DFT results

We ran GGA-PBEsol on copper aluminum ditelluride in P3m1 (2 GPa) and found that its atomic volume is 26.2 Å³/atom.
We ran rev-vdW-DF2 on MoSeTe in Imm2 (Imm2 order with 65% unlike pairs) and found that its atomic volume is 23.0 Å³/atom.
When Cd6S5Se in P3m1 is calculated with Stillinger-Weber (force field), the atomic volume is 25.3 Å³/atom.
When alpha-bismuth oxide ((010) plane strained biaxially by +3%) is calculated with GGA-PBEsol, the atomic volume is 16.7 Å³/atom. Experimentally, unstrained Bi2O3 (P21/c) has a volume of 16.51 Å³/atom (diffraction).
We ran MEAM (force field) on hexagonal Laves phase NbFe2 ((0001) plane strained biaxially by +1%) and found that its atomic volume is 13.8 Å³/atom.
When CaFCl in P4/nmm is calculated with MACE-MPA-0 (machine-learned potential), the atomic volume is 17.4 Å³/atom. In experiments on it, the volume is 17.23 Å³/atom (diffraction).
When CsMgCrF6 in Imma is calculated with PBE+U, the atomic volume is 15.9 Å³/atom.
When Nb3AsP2 in C2 is calculated with GGA-PBEsol, the atomic volume is 16.1 Å³/atom.
When Sn3Pb3Si2 in P3m1 is calculated with GGA-PBE, the atomic volume is 34.7 Å³/atom.
We ran PET-MAD-S 1.6 (machine-learned potential) on Ge5Si9 in R3m (+1.5% uniaxial strain along [0001]) and found that its atomic volume is 21.2 Å³/atom.
We ran GGA-PBE on AlInGa2O6 in P-3m1 and found that its atomic volume is 11.0 Å³/atom.
When BaNi4Sn2 in I4/mcm is calculated with GGA-PBE, the atomic volume is 18.0 Å³/atom.
We ran GGA-PBEsol on tellurium in Pm-3m ((001) plane strained biaxially by -3.6%) and found that its atomic volume is 29.9 Å³/atom. Measurements on unstrained Te (P3121) find a volume of 34.00 Å³/atom (diffraction).
We ran CHGNet 0.3.0+D3(BJ) (machine-learned potential) on bismuth selenide in Pnma ((100) plane strained biaxially by +1%) and found that its atomic volume is 26.4 Å³/atom. Experiment gives unstrained Bi2Se3 (Pnma) a volume of 28.11 Å³/atom (diffraction).
We ran GGA-PBEsol on Ti4PtNi3Si4 in Pm and found that its atomic volume is 13.2 Å³/atom.
When HfTi2TaSi4 in Pmmm (12 GPa) is calculated with GGA-PBEsol, the atomic volume is 14.2 Å³/atom.
When MoReS3Te in P3m1 (at 1 GPa) is calculated with PBE+D3(BJ), the atomic volume is 18.7 Å³/atom.
When ScGeSbTe4 in F222 is calculated with MS2, the atomic volume is 29.8 Å³/atom.
We ran GGA-PBE on MnCoB2 in Pmn21 ([100] axis strained uniaxially by +0.8%) and found that its atomic volume is 8.1 Å³/atom.
We ran PET-MAD-S 1.6+D3(BJ) (machine-learned potential) on AlB2N2P in Cm ([001] axis strained uniaxially by -1%) and found that its atomic volume is 13.0 Å³/atom.
When rutile titanium dioxide is calculated with SevenNet-l3i5 (machine-learned potential), the atomic volume is 10.7 Å³/atom. Measurements on TiO2 (P42/mnm) find a volume of 10.40 Å³/atom (diffraction).
When CoNiGe4 in R-3m ([0001] axis strained uniaxially by -0.5%) is calculated with DFT-LDA, the atomic volume is 14.3 Å³/atom.
We ran GGA-PBEsol on titanium monosilicide in Cmmm and found that its atomic volume is 14.1 Å³/atom.
When MnCo2 in P-3m1 (7.5 GPa) is calculated with PET-OMAD-S (machine-learned potential), the atomic volume is 9.7 Å³/atom.
We ran r2SCAN meta-GGA on Pt4GeV in P-6m2 ((0001) plane strained biaxially by +2.4%) and found that its atomic volume is 15.6 Å³/atom.
We ran GGA-PBE on ZrSi3O8 in R3m and found that its atomic volume is 20.2 Å³/atom.
When TaTi3Si4 in Pmmm (+1.6% biaxial strain in the (001) plane) is calculated with PET-OMAD-S (machine-learned potential), the atomic volume is 14.8 Å³/atom.
We ran PET-OMat-S (machine-learned potential) on Cd3Ag2Cu7 in P-4m2 and found that its atomic volume is 15.1 Å³/atom.
We ran GGA-PBEsol on Hg6S4SeTe in P3m1 and found that its atomic volume is 27.5 Å³/atom.
We ran r2SCAN meta-GGA on BeO in P42/mnm (-2% biaxial strain in the (001) plane) and found that its atomic volume is 6.9 Å³/atom. In experiments on unstrained BeO (P42/mnm), the volume is 6.97 Å³/atom (diffraction).
We ran PET-OMAD-S (machine-learned potential) on Sn2Ge3SiN8 in Cm ([001] axis strained uniaxially by -1.2%) and found that its atomic volume is 10.7 Å³/atom.
When YIn2Al2N5 in Cm ([010] axis strained uniaxially by -1%) is calculated with CHGNet 0.3.0+D3(BJ) (machine-learned potential), the atomic volume is 13.8 Å³/atom.